Computed values

We ran DFT (r2SCAN) on V2CN (R-3m) and found that its volume is 8.8 Å³/atom.
When Pb3Zr2TiO9 (Amm2) is calculated with PBE+U, the volume is 14.3 Å³/atom.
When MgZn5S6 (Cm) (pressure: 4 GPa) is calculated with MACE-MPA-0 (machine-learned potential), the volume is 19.7 Å³/atom.
In experiments on BaTiO3 (R3m), the volume is 12.85 Å³/atom (diffraction). When rhombohedral BaTiO3 is calculated with DFT (PBE), the volume is 13.7 Å³/atom.
We ran PET-OMat-S+D3(BJ) (machine-learned potential) on Ge3Si3N8 (Imm2) and found that its volume is 9.1 Å³/atom.
We ran DFT (PBE) on Sn2GeSi (P3m1) (uniaxial strain ε = +2% along [0001]) and found that its volume is 29.1 Å³/atom.
When Ti2RuIrO8 (Cmm2) is calculated with DFT (PBE), the volume is 10.8 Å³/atom.
We ran DFT (PBEsol) on HfZrSe4 (I-4m2) (pressure: 1.5 GPa) and found that its volume is 24.3 Å³/atom.
In the lab, unstrained Ni3Sn4 (C2/m) shows a volume of 17.86 Å³/atom (diffraction). We ran PET-MAD-S 1.6 (machine-learned potential) on Ni3Sn4 (C2/m) (uniaxial strain ε = -0.5% along [010]) and found that its volume is 17.7 Å³/atom.
We ran DFT (r2SCAN) on Sr2HfNbO6 (P4/mmm) and found that its volume is 13.6 Å³/atom.
We ran DFT (PBE) on GaAl2N2As (Imm2) and found that its volume is 14.1 Å³/atom.
As measured, unstrained BN (F-43m) has a volume of 5.91 Å³/atom (diffraction). When BN (F-43m) (+1.5% biaxial strain in the (111) plane) is calculated with GFN1-xTB (tight binding), the volume is 6.0 Å³/atom.
We ran r2SCAN+rVV10 on SnMgO2 (P21/m) and found that its volume is 15.7 Å³/atom.
When Cd2SSe (P3m1) is calculated with DFT (PBEsol), the volume is 26.5 Å³/atom.
When Sr3Hf2ZrO9 (P-3m1) is calculated with DFT (PBEsol), the volume is 13.9 Å³/atom.
Measurements on Mo2N (I41/amd) find a volume of 11.76 Å³/atom (diffraction). When tetragonal Mo2N is calculated with PET-OMat-S (machine-learned potential), the volume is 12.1 Å³/atom.
When unstrained BaPbO3 (Imma) is measured, the volume is 15.44 Å³/atom (diffraction). When orthorhombic BaPbO3 (uniaxial strain ε = -1% along [100]) is calculated with PET-OMat-S+D3(BJ) (machine-learned potential), the volume is 16.1 Å³/atom.
We ran GFN1-xTB (tight binding) on CuPt-ordered Ga2PAs (uniaxial strain ε = +3% along [0001]) and found that its volume is 23.6 Å³/atom.
When Ni2Cu5 (C2/m) (ε_biax = +2.4% in the (001) plane) is calculated with DFT (PBEsol), the volume is 11.2 Å³/atom.
When WGe2SiO8 (Imm2) (pressure: 4 GPa) is calculated with DFT (LDA), the volume is 9.3 Å³/atom.
When ScCu2GaO4 (P-3m1) is calculated with DFT (r2SCAN), the volume is 11.8 Å³/atom.
When Ni2AsSb (P-6m2) (uniaxial strain ε = +3% along [11-20]) is calculated with MACE-MPA-0 (machine-learned potential), the volume is 16.3 Å³/atom.
We ran DFT (PBE) on FePt3Ni2 (Pmmm) (ε_biax = +0.5% in the (001) plane) and found that its volume is 13.7 Å³/atom.
We ran SevenNet-l3i5 (machine-learned potential) on GeBiGaSe4 (I-4m2) (pressure: 4 GPa) and found that its volume is 23.9 Å³/atom.
When MgSn (R-3m) is calculated with r2SCAN+SOC, the volume is 23.9 Å³/atom.
When MoWN2 (P-6m2) (P-6m2 order with 12% unlike pairs) is calculated with PET-OMAD-S (machine-learned potential), the volume is 9.9 Å³/atom.
When Nb2CN (P3m1) (uniaxial strain ε = -3% along [1-100]) is calculated with DFT (PBE), the volume is 13.6 Å³/atom.
Experimentally, unstrained TiO2 (P42/mnm) has a volume of 10.41 Å³/atom (diffraction). We ran AM05 on TiO2(B) (C2/m) (uniaxial strain ε = +2.4% along [001]) and found that its volume is 12.0 Å³/atom.
When Ba2LaNbO6 (C2/m) is measured, the volume is 16.10 Å³/atom (diffraction). We ran DFT (r2SCAN) on Ba2LaNbO6 (Fm-3m) and found that its volume is 16.5 Å³/atom.
Experimentally, InS (Pnnm) has a volume of 23.29 Å³/atom (diffraction). When InS (Pnnm) is calculated with DFT (r2SCAN), the volume is 24.9 Å³/atom.
We ran DFT (PBE) on GeSi3O8 (C2/m) and found that its volume is 8.5 Å³/atom.
When Pb8SeTe7 (C2/m) is calculated with DFT (PBE), the volume is 34.7 Å³/atom.